DFT results

| crystal | symmetry | case | lab value | method | result |
|---|---|---|---|---|---|
| RuNiGe2 | Pmn21 | -2% biaxial strain in the (010) plane | - | r²SCAN | length of lattice vector a 3.102 Å; b lattice parameter 5.702 Å; c 6.244 Å; mass density 9.172 g/cm³; mean NN distance 2.391 Å; d_min(Ni–first shell) 2.399 Å |
| NbWS2Se2 | P-6m2 | at 1.5 GPa | - | PBE+D3(BJ) | length of lattice vector a 3.256 Å; c 12.19 Å; mass density 7.402 g/cm³; mean NN distance 2.493 Å; d_min(S–first shell) 2.428 Å; longest S bond length in the first coordination shell 2.428 Å |
| ScZr4Fe5In5 | R3m | - | - | PBE | length of lattice vector a 4.419 Å; c 54.52 Å |
| Rb2MnCoF6 | P4/mmm | - | - | PBE+U | length of lattice vector a 4.254 Å; c 8.475 Å |
| HfAgGe | I4/mmm | - | - | PBEsol | length of lattice vector a 3.843 Å; c 14.26 Å; mass density 11.32 g/cm³; mean NN distance 2.689 Å |
| NaLi7O4 | Cm | - | - | PBEsol | length of lattice vector a 11.40 Å; b lattice parameter 3.301 Å; c 5.795 Å; mass density 2.098 g/cm³; mean NN distance 1.948 Å; interaxial angle β in the conventional cell 100.2 ° |
| Na2CoRuO4 | C2/m | +2.4% biaxial strain in the (100) plane | - | PBE | length of lattice vector a 10.77 Å; b lattice parameter 3.100 Å; c 5.425 Å; mass density 5.022 g/cm³; mean NN distance 2.143 Å; d_min(Co–first shell) 2.109 Å |
| PdAuAgBi | R-3m | at a pressure of 5 GPa | - | PBE | length of lattice vector a 4.738 Å; c 23.36 Å; mass density 13.60 g/cm³; mean NN distance 2.893 Å; d_min(Bi–first shell) 2.893 Å; longest Bi bond length in the first coordination shell 2.925 Å |
| TaCr5N6 | Cm | ferromagnetically ordered | - | PBE | length of lattice vector a 7.081 Å; b lattice parameter 2.744 Å; c 10.94 Å; mass density 8.405 g/cm³; mean NN distance 2.012 Å; interaxial angle β in the conventional cell 102.5 ° |
| GeSi2 | C2/m | +1.5% uniaxial strain along [100] | - | PBE | length of lattice vector a 14.83 Å; b lattice parameter 3.914 Å; c 9.337 Å; mass density 3.285 g/cm³; mean NN distance 2.392 Å; d_min(Si–first shell) 2.357 Å |
| M'-yttrium tantalate | P2/c | (001) biaxial strain, ε = -1.2% | YTaO4 (M' monoclinic, P2/c): density 7.55 g/cm³ (lightly doped phosphor); YTaO4 (P2/c): a = 5.109, c = 5.296 Å (powder, synchrotron X-ray diffraction, on the paper's own axes) | PBEsol | length of lattice vector a 5.044 Å; b lattice parameter 5.357 Å; c 5.328 Å; mass density 7.753 g/cm³; mean NN distance 1.974 Å; d_min(Y–first shell) 2.282 Å |
| DyZrV2Ga2 | Amm2 | - | - | PBE | length of lattice vector a 8.869 Å; b lattice parameter 5.376 Å; c 9.131 Å |